Compound; Space group; Case; lab value; Theory; Remark; Calculated bandgap energy [eV]
W2Ti13O32; Pmm2; -; -; r²SCAN+U; -; 2.00
RuBi23O37; P1; -; -; DFT-HSE06; -; 2.18
ZnAgLiSiO4; Pc; -; -; DD-r²SCANH with spin-orbit coupling; -; 4.51
Sn3GaMnAg7Te4Se8; P1; -; -; r²SCAN+rVV10; -; 0.47
Ag2S3; Fdd2; -; -; DFT-HSE06; -; 1.71
NiLa2LiO6; R-3; -; -; DFT-r2SCAN; -; 0.00
Y7GeW8O32; P1; -; -; r²SCAN+U; -; 0.62
Ta2Cd4O9; Cc; -; -; DFT-HSE06; -; 3.87
ZnRe2O8; P-3m1; -; -; DFT-HSE06; -; 5.67
Li2Ag8Be5Ge4SiS20; C2; -; -; DFT-HSE06; -; 2.97
Mo3MgB8; C2/m; -; -; DFT-r2SCAN; -; 0.00
PbBaSeIF; P4/nmm; -; -; optB86b-vdW; -; 1.13
Bi3Ge5PoO15(BO3); P1; -; -; r²SCANh; -; 4.35
wurtzite cadmium(II) telluride; P6_3mc; -; CdTe (P63mc): band gap = 1.47 eV (film, UV-Vis absorption); HSE06+D3; -; 1.72
Sr3N2H4; C2/m; -; -; DFT-r2SCAN; -; 2.01
K2ZnSe2; Ibam; -; band gap = 3.4 eV (powder, diffuse reflectance); DFT-HSE06; -; 3.21
pyrochlore dysprosium ruthenate; -; -; -; DFT-HSE06; 4f levels left out; 1.57
WTiCu2Ag2Rb2S8; Pma2; -; -; DFT-HSE06; -; 0.00
Zn(OH)2 (zinc dihydroxide); P2_12_12_1; -; -; DFT-HSE06; -; 4.99
chalcopyrite SnMgP2; -; -; -; DFT-HSE06; -; 2.15
Cd2YAsSe2; P-3m1; -; -; r²SCANh; -; 0.79
La3YMg2Te2Se6; P21/c; -; -; DFT-r2SCAN; -; 2.13
SnPbZr3C2; P2/m; -; -; DFT-r2SCAN; -; 0.00
ZrBaP2; R-3m; -; -; DFT-HSE06; -; 0.00
Sc2O2Te; I4/mmm; -; -; QSGW; -; 1.16
MoTa7PdLa7O32; P1; -; -; DFT-r2SCAN; -; 1.29
NaCl-type manganese monotelluride; -; -; MnTe (P63/mmc): band gap = 1.3 eV (roughly, an indirect gap, at liquid-helium temperature, on a bulk sample); DFT-HSE06; -; 0.93
wurtzite CdS; P63mc; -; band gap = 2.42 eV (wurtzite, at Γ); r²SCAN+rVV10; -; 1.60
InBiO4; P2/c; -; -; DFT-HSE06; -; 1.18
PdIr5RhMn5Cr; I4mm; -; -; DFT-r2SCAN; -; 0.00
2H-tungsten sulfide selenide; -; start: r²SCAN; WSeS (P3m1): optical gap = 1.9 eV (film, 1 layer, 0 K, photoluminescence); GW (G₀W₀@r²SCAN); -; 1.66
AlS (aluminium monosulfide); R3m; -; -; rev-vdW-DF2; -; 1.44